Computed values

Formula  Space group  Case  Method  Bulk modulus [GPa]  experiment
InAlO3  Cm  -  SevenNet-0 (machine-learned potential)  153  -
Cd2MgZnTe4  P2221  2 + 2 superlattice  PET-OMat-S (machine-learned potential)  36  -
TaAsP  Pmmn, orthorhombic  2 + 2 superlattice  PET-OMAD-S (machine-learned potential)  151  -
Zr₂CSe MAX phase  -  -  MACE-MPA-0 (machine-learned potential)  151  -
HfTiCN  P3m1, trigonal  -  PET-OMat-S (machine-learned potential)  240  -
AlInGaP2As  Pmm2  1 + 1 superlattice  DFT-PBE  67  -
cubic AlAs  -  -  SevenNet-0 (machine-learned potential)  69  bulk modulus = 74 GPa (zincblende)
HfTiTa2N4  P2/m  -  SevenNet-0 (machine-learned potential)  303  -
Ga2Al2AsP2Sb  Pm  -  GFN1-xTB (tight binding)  66  -
WSiGe  P4/mmm, tetragonal  1 + 1 superlattice  DFT-PBE  194  -
PdRuNi₂Ge₂Si₂  Pm, monoclinic  1 + 1 superlattice  DFT-PBE  156  -
Ba2Cd2BiAsF2  P21/m  2 + 2 superlattice  DFT-PBE  38  -
CuIr  P4/mmm  1 + 1 superlattice  DFT-PBE  228  -
NbWGe₂Si₂  Cmmm, orthorhombic  -  PET-OMat-S (machine-learned potential)  169  -
zinc-blende GaP  F-43m  -  DFT-PBE  77  bulk modulus = 88.7 GPa
Cd₃HgS₂Te₂  P3m1, trigonal  -  DFT (LDA)  52  -